DFT results

[r2SCAN] NbAu₄ [I4/m, no. 87]: atomic volume = 17.4 Å3/atom
[HSE06] Ga₃Al₃P₄As₂ [P3m1, no. 156]: atomic volume = 21.3 Å3/atom
[SevenNet-l3i5 (machine-learned potential)] CaAuAs [P6₃mc, no. 186]: atomic volume = 22.9 Å3/atom
[r2SCAN] MnB2 [P6/mmm], +2.4% uniaxial strain along [0001]: atomic volume = 8.0 Å3/atom [measured: unstrained MnB2 (P6/mmm): volume 7.93 Å³/atom (diffraction)]